First-principles data

beta-NaS, neutral V_Na defect (site 2 of 2), (0001)-oriented, in-plane biaxial strain of +1%, supercell size 32 atoms / DFT (PBEsol) / theoretical widest band gap in the vicinity of the Fermi level: 1.301 eV / theoretical energy of the lowest unoccupied state relative to the highest occupied state: 0.000 eV
ordered Si₂.₂₅Ge₀.₇₅N₄ (P1, no. 1), neutral V_N defect (site 6 of 16), 28-atom supercell / revTPSS (remark: doubtful: the moment doesn't fit the electron count, so bands are partly filled on this k-mesh) / theoretical widest band gap in the vicinity of the Fermi level: 1.245 eV / theoretical energy of the lowest unoccupied state relative to the highest occupied state: 0.000 eV
Al2AsSb (P-4m2) / DFT-LDA / theoretical widest band gap in the vicinity of the Fermi level: 0.747 eV / theoretical energy of the lowest unoccupied state relative to the highest occupied state: 0.747 eV
BaPbF₆ (R-3m, no. 166), at a (0001) biaxial strain of +1.6% / LAK / theoretical widest band gap in the vicinity of the Fermi level: 4.087 eV / theoretical energy of the lowest unoccupied state relative to the highest occupied state: 3.726 eV
WMoSeTe3 (P3m1), P substituting for Te (site 1 of 3), 1 in 12 / rev-vdW-DF2 (remark: doubtful: the moment doesn't fit the electron count, so bands are partly filled on this k-mesh) / theoretical widest band gap in the vicinity of the Fermi level: 0.388 eV / theoretical energy of the lowest unoccupied state relative to the highest occupied state: 0.000 eV
ordered In₀.₇₅Ga₀.₂₅P (P1, no. 1), neutral In_Ga defect, 32-atom supercell / r²SCAN+D4 / theoretical widest band gap in the vicinity of the Fermi level: 1.263 eV / theoretical energy of the lowest unoccupied state relative to the highest occupied state: 1.263 eV [experiment: In0.75Ga0.25P (P63mc): band gap 1.6 eV (nanostructure, 10 K, photoluminescence assigned to band-to-band emission)]
AlN (R-3m, no. 166), neutral V_Al defect, (111)-oriented, in-plane biaxial strain of +0.8%, supercell size 32 atoms / r2SCAN meta-GGA (remark: doubtful: the moment doesn't fit the electron count, so bands are partly filled on this k-mesh) / theoretical widest band gap in the vicinity of the Fermi level: 5.017 eV / theoretical energy of the lowest unoccupied state relative to the highest occupied state: 0.000 eV [experiment: undoped AlN (wurtzite, P63mc): band gap 6.2 eV (300 K, direct)]
In3Al2P5 (Imm2), neutral In-on-Al antisite, 30-atom cell / HSE06@PBE / theoretical widest band gap in the vicinity of the Fermi level: 1.899 eV / theoretical energy of the lowest unoccupied state relative to the highest occupied state: 1.899 eV [experiment: In3Al2P5 (alloy, P63mc): band gap 2.23 eV (nanostructure, 300 K, photoluminescence)]
In₃GaAl₂P₆ (P3m1, no. 156) / PBE0 / theoretical widest band gap in the vicinity of the Fermi level: 2.419 eV / theoretical energy of the lowest unoccupied state relative to the highest occupied state: 2.419 eV
ZnMn₂O₄ (I4₁/amd, no. 141), neutral Mn_Zn defect, 28-atom supercell / r²SCAN0 (remark: not the ground state) / theoretical widest band gap in the vicinity of the Fermi level: 3.486 eV / theoretical energy of the lowest unoccupied state relative to the highest occupied state: 3.486 eV / total magnetic moment per cell: 37 μB / maximum spin magnetic moment on a single atom: 4.535 μB [experiment: ZnMn2O4 (spinel, I41/amd): band gap 1.7 eV (p-type)]
SnPtS4 (P-3m1) / HSE06 hybrid DFT / theoretical widest band gap in the vicinity of the Fermi level: 1.200 eV / theoretical energy of the lowest unoccupied state relative to the highest occupied state: 1.200 eV
Sn4Ge4Se7Te (Pm) / rVV10 / theoretical widest band gap in the vicinity of the Fermi level: 0.709 eV / theoretical energy of the lowest unoccupied state relative to the highest occupied state: 0.709 eV
FePCl (Pmn2₁, no. 31), neutral Feᵢ defect, 24-atom supercell / DFT (PBE) / theoretical widest band gap in the vicinity of the Fermi level: 0.282 eV / theoretical energy of the lowest unoccupied state relative to the highest occupied state: 0.282 eV
Mo4S3Se5 (P3m1), neutral S vacancy (site 1 of 3), 36-atom cell / HSEsol / theoretical widest band gap in the vicinity of the Fermi level: 0.294 eV / theoretical energy of the lowest unoccupied state relative to the highest occupied state: 0.294 eV
ordered InSe₀.₅S₀.₅ (R3m, no. 160), As_S defect (site 1 of 2), 1 of 8 replaced / r²SCAN+rVV10 / theoretical widest band gap in the vicinity of the Fermi level: 0.579 eV / theoretical energy of the lowest unoccupied state relative to the highest occupied state: 0.000 eV
Ga₂AlAs₃ (Imm2, no. 44), neutral Al_Ga defect, 30-atom supercell / DFT-LDA / theoretical widest band gap in the vicinity of the Fermi level: 0.816 eV / theoretical energy of the lowest unoccupied state relative to the highest occupied state: 0.816 eV
thortveitite (Sc2Si2O7) (C2/m) / HSEsol / theoretical widest band gap in the vicinity of the Fermi level: 6.420 eV / theoretical energy of the lowest unoccupied state relative to the highest occupied state: 6.420 eV
Al11GeH36 (C2/m) / DFT (PBEsol) / theoretical widest band gap in the vicinity of the Fermi level: 1.781 eV / theoretical energy of the lowest unoccupied state relative to the highest occupied state: 0.000 eV
ordered PbS₀.₆Se₀.₄ (C2/m, no. 12), neutral V_Pb defect (site 2 of 3), 30-atom supercell / r2SCAN meta-GGA / theoretical widest band gap in the vicinity of the Fermi level: 0.928 eV / theoretical energy of the lowest unoccupied state relative to the highest occupied state: 0.000 eV
SnGe₂SiO₈ (P2, no. 3) / PBE0 / theoretical widest band gap in the vicinity of the Fermi level: 4.846 eV / theoretical energy of the lowest unoccupied state relative to the highest occupied state: 4.846 eV
cubic CeO₂ / PBEsol0 / theoretical widest band gap in the vicinity of the Fermi level: 4.201 eV / theoretical energy of the lowest unoccupied state relative to the highest occupied state: 4.201 eV [experiment: band gap 3.2 eV (cubic)]
MgGeSSe (R3m, no. 160) / HSE06@PBE / theoretical widest band gap in the vicinity of the Fermi level: 1.485 eV / theoretical energy of the lowest unoccupied state relative to the highest occupied state: 1.485 eV
ordered Sn₀.₇₅Ge₀.₂₅O₂ (Cmmm, no. 65) / r2SCAN meta-GGA / theoretical widest band gap in the vicinity of the Fermi level: 1.688 eV / theoretical energy of the lowest unoccupied state relative to the highest occupied state: 1.688 eV
In₃GaSe₃S (P3m1, no. 156) / PBE+D3 / theoretical widest band gap in the vicinity of the Fermi level: 0.370 eV / theoretical energy of the lowest unoccupied state relative to the highest occupied state: 0.370 eV